First-principles data

crystal; space group; case; experiment; functional; calculated min. direct gap [eV]
ZB AsGa; -; (110) surface plane, d_slab = 8.1 Å; bulk AsGa (zincblende, F-43m): band gap 1.42 eV (300 K, spectroscopic ellipsometry); HSE06@PBE; 1.699
WSeTe; P63mc; sheet, 2 layers; -; LDA; 0.862
ordered BiSbS1.5Te1.5; Cm; nanosheet, 1 layer thick; -; PBE0@PBE; 2.286
rhombohedral Al4C3; -; (11-20) surface plane, d_slab = 5.0 Å; -; LDA; 0.409
wurtzite AlN; P6_3mc; -; band gap 6.2 eV (2H, direct); PBE; 4.137
1T-HfS2; -; nanosheet, 2L; -; PBE+D3(BJ); 2.015
monoclinic AlNbO4; -; -; -; PBE; 3.801
AlAs3Ga2; I-4m2; (100) surface plane, d_slab = 8.1 Å; -; LDA; 1.377
hexagonal Na3P; P6_3/mmc; (0001) surface plane, d_slab = 17.5 Å; -; PBE; 0.447
MoS3Se3W2; Cm; -; -; rev-vdW-DF2; 1.543
CdGeTe4Tl2; I-42m; (100) surface plane, d_slab = 8.3 Å; -; PW91; 1.064
GeSb2Te4; R3m; nanosheet, 1 layer thick; -; HSE06; 0.748